First-principles data

ordered Ge₀.₂Si₀.₈ (space group I4̄m2)
functional: Tersoff (force field)
cell volume per atom: 20.5 Å³/atom

VWIrPt (space group Pmmm)
functional: HSE12
cell volume per atom: 14.2 Å³/atom

YAsO₃ (space group R3m)
functional: DFT (r2SCAN)
cell volume per atom: 17.4 Å³/atom

SrInAlSe₄ (space group P4/nbm)
functional: DFT (PBEsol)
cell volume per atom: 27.8 Å³/atom

AlGaTe₃ (space group Cc), biaxial ε∥ = -1%, (100) plane
functional: DFT (LDA)
cell volume per atom: 29.4 Å³/atom

VSn₂S₅Se (space group P3m1)
functional: HSE06+D3(BJ)
cell volume per atom: 20.7 Å³/atom

Mg2Zn3Se5 (space group R3m)
functional: MACE-MPA-0 (machine-learned potential)
cell volume per atom: 25.1 Å³/atom

Li₄RaSb₂ (space group R3̄m)
functional: SCAN+rVV10
cell volume per atom: 25.4 Å³/atom

TiP (space group R3m)
functional: hybrid DFT (HSE06)
cell volume per atom: 15.2 Å³/atom

TaVAu₆ (space group Cmmm)
functional: HSEsol
cell volume per atom: 16.7 Å³/atom

ZnSc₂O (space group R3m)
functional: MACE-MPA-0 (machine-learned potential)
cell volume per atom: 15.6 Å³/atom

InB₄NSb₄ (space group R3m)
functional: DFT (LDA)
cell volume per atom: 17.2 Å³/atom

SrRu₂O₆ (space group P3̄1m)
functional: DFT (r2SCAN)
cell volume per atom: 13.6 Å³/atom

PdCl₄ (space group I4₁md)
functional: rev-vdW-DF2
cell volume per atom: 22.2 Å³/atom

MgBeAsH (space group P3m1)
functional: hybrid DFT (HSE06)
cell volume per atom: 12.9 Å³/atom

CdGeP₂ chalcopyrite, biaxial ε∥ = -0.5%, (001) plane
functional: DFT (r2SCAN)
cell volume per atom: 22.4 Å³/atom
experiment: unstrained CdGeP2 (I-42d): volume 22.15 Å³/atom (diffraction)